{"formula": "RuAs4", "sg": "P2_1/c, monoclinic", "xc": "r²SCAN", "V/N [Å³ per atom]": 18.9}
{"formula": "GaS", "sg": "P6_3mc, hexagonal", "xc": "PBE+D3(BJ)", "V/N [Å³ per atom]": 21.5, "measured": "GaS (P63/mmc): volume 21.57 Å³/atom (diffraction)"}
{"formula": "BiSbTe3", "sg": "P21/m", "xc": "PBE+D3(BJ)", "V/N [Å³ per atom]": 32.6}
{"formula": "Ga5AsSb4", "sg": "Cm", "xc": "GGA-PBEsol", "V/N [Å³ per atom]": 27.3}
{"formula": "NaCl-type BaS", "xc": "PBE+D3(BJ)", "V/N [Å³ per atom]": 32.4, "measured": "volume 32.58 Å³/atom (diffraction)"}
{"formula": "Zn2Hg4Se2STe3", "sg": "Pm, monoclinic", "xc": "PET-OMAD-S (machine-learned potential)", "V/N [Å³ per atom]": 28.7}
{"formula": "NiCoFe2", "sg": "Pmma, orthorhombic", "xc": "MEAM (force field)", "remark": "doubtful: it relaxed to a cell whose proportions differ from the given one's by over 8%", "V/N [Å³ per atom]": 11.5}
{"formula": "ordered Sr0.5Ca0.5", "sg": "Pmma, orthorhombic", "xc": "PET-OMAD-S (machine-learned potential)", "V/N [Å³ per atom]": 46.0}